First-principles data

With PBEsol, we obtain for zinc-blende GaN (F-43m) (-3% uniaxial strain along [111]) a volume per atom of 11.2 Å^3/atom. When unstrained GaN (P63mc) is measured, the volume is 11.52 Å³/atom (diffraction).
Calculations on ordered In$_{0.2}$Ga$_{0.8}$Sb$_{0.6}$As$_{0.4}$ (R3m, #160) with LDA yield a volume per atom of 26.7 Å^3/atom.
With rVV10, we obtain for Pt1 S1 Se1 (R$\bar{3}$m, #166) a volume per atom of 21.1 Å^3/atom.
Calculations on Ag2 S1 Te2 (C2/m, #12) with HSE06 yield a volume per atom of 27.6 Å^3/atom.
Calculations on BaRuAs2 (R-3m) with SevenNet-0 (machine-learned potential) (remark: doubtful: it relaxed to a cell whose proportions differ from the given one's by over 8%) yield a volume per atom of 23.1 Å^3/atom.
Calculations on Hf2 Mg3 Sc6 Ti1 (Cmmm, #65) with r2SCAN yield a volume per atom of 23.0 Å^3/atom.
With r2SCAN, we obtain for Ta3MoO6 (R3) a volume per atom of 11.3 Å^3/atom.
With PBEsol, we obtain for Cl1 K2 N2 (C2/m, #12) a volume per atom of 23.0 Å^3/atom.
Calculations on Li2 Pb1 Sb2 Sr1 (P$\bar{3}$m1, #164) with r²SCAN+D3(BJ) yield a volume per atom of 26.2 Å^3/atom.
Calculations on cubic perovskite CaFeO$_{3}$ with PBEsol yield a volume per atom of 10.3 Å^3/atom.
Calculations on Si2 Sn1 (I4$_{1}$/amd, #141) (-0.8% biaxial strain parallel to (110)) with PBEsol yield a volume per atom of 24.1 Å^3/atom.
With MACE-MPA-0 (machine-learned potential), we obtain for Ba2 Ga2 Sr1 (P$\bar{3}$m1, #164) a volume per atom of 38.6 Å^3/atom.
With PET-OMat-S (machine-learned potential), we obtain for Ba2 Co1 Cu2 O2 S2 (I4/mmm, #139) (under 3 GPa) (remark: doubtful: it relaxed to a cell whose proportions differ from the given one's by over 8%) a volume per atom of 17.1 Å^3/atom.
Calculations on ordered In$_{0.75}$Ga$_{0.25}$As$_{0.25}$P$_{0.25}$Sb$_{0.5}$ (Cm, #8) (-0.5% biaxial strain parallel to (001)) with r2SCAN yield a volume per atom of 29.3 Å^3/atom.
With HSE06+D3, we obtain for Ga2PbBr6 (R3) a volume per atom of 35.7 Å^3/atom.
With r2SCAN, we obtain for Be1 Cs4 Sb2 (R$\bar{3}$m, #166) a volume per atom of 50.9 Å^3/atom.
Calculations on Ag2 Ni1 W1 (P4/mmm, #123) with SOGGA yield a volume per atom of 14.8 Å^3/atom.
Calculations on ordered ScTe$_{0.5}$S$_{0.5}$ (P6$_{3}$/mmc, #194) (-2.4% biaxial strain parallel to (0001)) with r2SCAN yield a volume per atom of 20.4 Å^3/atom.
With HSE06, we obtain for Co1 Si3 Ta8 (P422, #89) a volume per atom of 15.9 Å^3/atom.
With r2SCAN, we obtain for ordered Ta$_{2}$Mo$_{0.5}$W$_{0.5}$ (Cmmm, #65) a volume per atom of 17.2 Å^3/atom.
With PET-OMat-S (machine-learned potential), we obtain for Nb1 Ni6 Sn1 (P4/mmm, #123) a volume per atom of 12.7 Å^3/atom.
With PET-OMat-S+D3(BJ) (machine-learned potential), we obtain for B1 Cl2 F1 (Cmcm, #63) (under 1.5 GPa) a volume per atom of 19.6 Å^3/atom.
With MACE-MPA-0 (machine-learned potential), we obtain for LuP2O4Cl (P4/mmm) a volume per atom of 12.4 Å^3/atom.
With PET-OMat-S (machine-learned potential), we obtain for Ga1 Hf1 Rh1 Ru1 (F$\bar{4}$3m, #216) (+4.5% biaxial strain parallel to (001)) a volume per atom of 16.3 Å^3/atom.
With PBEsol, we obtain for Al1 S2 Se1 Te1 Tl1 Zn1 (P1, #1) a volume per atom of 25.4 Å^3/atom.
With r²SCAN+SOC, we obtain for Ca3La2 (R-3m) a volume per atom of 40.9 Å^3/atom.
With r2SCAN, we obtain for Al1 Cd2 Zn3 (R$\bar{3}$m, #166) a volume per atom of 17.6 Å^3/atom.
Calculations on Ca3Li2Al (P4/mmm) with r2SCAN yield a volume per atom of 29.5 Å^3/atom.
Calculations on HfSiS4 (I41/amd) with HSE03 yield a volume per atom of 20.7 Å^3/atom.
Calculations on In2CuGa3O6 (C2/m) (-3% biaxial strain in the (001) plane) with r2SCAN yield a volume per atom of 11.5 Å^3/atom.
Calculations on B1 Ga1 In1 P3 (P6$_{3}$mc, #186) with GAM yield a volume per atom of 19.3 Å^3/atom.
Calculations on ordered Y$_{3}$Zn$_{2}$Al$_{0.5}$Ga$_{0.5}$ (C2/m, #12) with BEEF-vdW yield a volume per atom of 23.1 Å^3/atom.